Calculated properties

We ran LDA on trigonal PdCo₂Si₆ (space group P3̄m1) (-4.5% biaxial strain parallel to (101̄0)) and found that its mean density of states in a window of roughly ±0.2 eV centred on EF is 0.247 states/eV per atom, its energy difference ΔE with respect to the unstrained lattice is 32.71 meV per atom and its direction-averaged in-plane stress σip (positive for tension) is -9.738 GPa. We ran WC on trigonal Zr₈Mo₄CN₃ (space group P3̄m1) (remark: doubtful: it includes the strain energy of another functional's geometry) and found that its formation energy per atom is -0.7 eV/atom. When orthorhombic Te₂SO₉ (space group Cmmm) (P = 8 GPa) is calculated with PBE, the longest Te bond length in the first coordination shell is 1.941 Å and the volumetric change is -6.634 %. We ran PET-OMAD-S (machine-learned potential) on rhombohedral ordered Hf₀.₄Zr₀.₆N (space group R3̄m) and found that its lowest zone-center optical phonon frequency (negative if imaginary) is 84.07 cm-1. We ran PBE on zircon-type YAsO₄ (ε_[100] = +1.6%, uniaxial) and found that its static dielectric constant ε0 is 10. We ran PET-OMat-S (machine-learned potential) on zinc-blende HgSe (space group F-43m) (+2.4% biaxial strain in the (001) plane) (remark: without LO-TO splitting) and found that its highest Γ-point phonon frequency is 112 cm-1. As measured, unstrained HgSe (F-43m) has a highest zone-centre phonon of 133 cm⁻¹ (90 K, Raman scattering). We ran PBEsol on rhombohedral MgZn₂O₃ (space group R3) (P = 15 GPa) and found that its static dielectric constant ε0 is 7. When rhombohedral TaSTe (space group R3m) is calculated with PBE+D3(BJ), the mean density of states in a window of roughly ±0.2 eV centred on EF is 0.967 states/eV per atom and the mean magnitude of the group velocity on the Fermi surface is 2.188 10⁵ m/s. When cubic ordered Mg₀.₇₅Cd₀.₂₅Te (space group P4̄3m) is calculated with PET-OMat-S (machine-learned potential), the average volume per atom is 35 Å³/atom. We ran optB88-vdW on trigonal MoVS₂Se₂ (space group P3m1) and found that its total magnetic moment per atom is 0.1 μ_B/atom. We ran r2SCAN on trigonal SnGe₂SiO₈ (space group P3m1) and found that its effective mass of electrons is 0.42 mₑ. When Ga3PAs2 (space group P3m1) (+0.5% biaxial strain in the (0001) plane) is calculated with PBE0@PBE, the theoretical minimum direct energy gap is 1.902 eV.